Simulation summary

Ta2Ti2CN (P-3m1) was studied in WC, where its density of states within about 0.2 eV of the Fermi level equals 0.705 states/eV per atom.
ZnK2RbCsP2 (#160) was studied in LDA, where its mean electron mass equals 0.29 electron masses.
AuNiCa (#74) was studied in PET-OMat-S (machine-learned potential), where its shear modulus (Hill average) equals 36.20 GPa, its Young's modulus (Hill average) equals 95.46 GPa, its Poisson's ratio (Hill average) equals 0.319, its longitudinal speed of sound in a polycrystal equals 3.906 km/s, its transverse speed of sound in a polycrystal equals 2.016 km/s and its elastic Debye temperature equals 254.6 K.
Ag2K (#74) was studied in PBEsol, where its bulk modulus equals 33 GPa.
Al2Ru2La (#139) was studied in PET-OMAD-S (machine-learned potential), where its volume equals 19 Å³ per atom.
gamma′-GaSe was studied in HSE06+D3, where its computed smallest direct gap equals 1.755 eV. When GaSe (2H epsilon layered hexagonal, P-6m2) is measured, the smallest direct gap is 2.02 eV (300 K, optical absorption).
Within MS2, GaCuLaMg (#216) is found to have a volume of 21 Å³ per atom.
Within GFN1-xTB (tight binding), PbTe (#194) (uniaxially strained by -0.8% along [11-20]) is found to have an energy relative to the unstrained cell of 0.234 meV/atom and a uniaxial stress, positive in tension of -0.377 GPa.
Within HSE06, AlGa3PAs3 (#38) is found to have a computed smallest direct gap of 1.730 eV.
NbTe2 (R3m) was studied in r2SCAN+rVV10, where its volume equals 27 Å³ per atom. In experiments on NbTe2 (C2/m), the volume is 26.20 Å³/atom (diffraction).
SnCuS3 (#148) was studied in LDA, where its computed band gap equals 0.0 eV.
Within r2SCAN, Be4SO3 (#38) (remark: without LO-TO splitting) is found to have a top optical phonon of 912 cm⁻¹.
Mn2YGeSi (#107) was studied in rMS-RPBEl, where its energy of formation equals -0.6 eV per atom.
Within BEEF-vdW, BeNaSb (#194) is found to have a computed band gap of 1.0 eV.
Within HSE06+BSE, Sc3LuO6 (#146) (remark: doubtful) is found to have a binding energy of the lowest direct exciton of 0.750 eV, an energy of the lowest bright exciton of 5.517 eV and a refractive index at 589 nm with excitons of 2.129.
Within PET-OMAD-S (machine-learned potential), CoTa2 (#140) ((110) plane strained biaxially by -2%) is found to have a lowest optical phonon at the zone centre (negative if imaginary) of 94.13 cm⁻¹.